First-principles data

PBEsol run on Bi2S3 in P-421c finished: calculated direct gap Eg,dir = 1.015 eV [expt.: Bi2S3 (Pnma): smallest direct gap = 1.7 eV (electrodeposited film)]
r2SCAN run on CuVF6 in R-3, on the lattice of CrVF6 finished: calculated direct gap Eg,dir = 0.352 eV
PBEsol run on PbMgS2 in R-3m, No. 166, at 1.5 gigapascals finished: calculated direct gap Eg,dir = 1.271 eV
r2SCAN run on alpha-AgGaO2 in R-3m, +1.6% uniaxial strain along [0001] finished: calculated direct gap Eg,dir = 2.077 eV [expt.: unstrained AgGaO2 (Pna21): band gap = 2.2 eV (powder)]
HSE06+D3 run on ZrMo2O8 (zirconium molybdate) in P-3m1, No. 164, under uniaxial strain of +2% in the [1-100] direction finished: calculated direct gap Eg,dir = 4.763 eV, strain energy = 1.849 meV atom⁻¹, applied uniaxial stress (σ > 0 for tension) = 1.734 GPa
DD-r2SCANH run on BiGaSeO6 in P312, No. 149 finished: calculated direct gap Eg,dir = 3.659 eV
r2SCAN+D3(BJ) run on ZnTe (zinc telluride) in P6_3mc, No. 186, initial structure: P63mc, variant 2 finished: calculated direct gap Eg,dir = 1.815 eV [expt.: ZnTe (cubic, F-43m): band gap = 2.28 eV (300 K, direct)]
HSE12 run on AsOF in P2_1, No. 4, -1% biaxial strain parallel to (010) finished: calculated direct gap Eg,dir = 6.019 eV
HSE06+D3 run on CO2 in Pbcn finished: calculated direct gap Eg,dir = 8.336 eV
r2SCAN+rVV10 run on Hf2FePtSb2 in I-42d, No. 122, +2.4% biaxial strain parallel to (001) finished: calculated direct gap Eg,dir = 1.143 eV
HSE06 run on ThZrTiO6 in Cm, No. 8, uniaxially strained by +1.6% along [100], zero transverse strain finished: calculated direct gap Eg,dir = 5.099 eV, strain energy = 2.923 meV atom⁻¹, applied uniaxial stress (σ > 0 for tension) = 4.122 GPa
mBJ run on MgLu2O4 in Cmce, No. 64 finished: calculated direct gap Eg,dir = 5.914 eV
HSE06 run on chalcopyrite magnesium silicon arsenide in I-42d, No. 122, -3% biaxial strain parallel to (100) finished: calculated direct gap Eg,dir = 1.632 eV, 50th-percentile optical transition energy = 5.156 eV, strain energy = 13.89 meV atom⁻¹, average in-plane stress (tensile positive) = -3.247 GPa [expt.: unstrained MgSiAs2 (I-42d): band gap = 1.83 eV]
HSE06@PBE run on PbCdTe2 in P3m1, No. 156 finished: calculated direct gap Eg,dir = 1.925 eV
HSE06 run on Mg4La4N4SO3 in Cm, No. 8, +4.5% (001) biaxial strain, out-of-plane dimension fixed finished: calculated direct gap Eg,dir = 2.048 eV, average in-plane stress (tensile positive) = 7.161 GPa
vdW-DF-cx run on MgAg2F8 in I422, No. 97 finished: calculated direct gap Eg,dir = 0.880 eV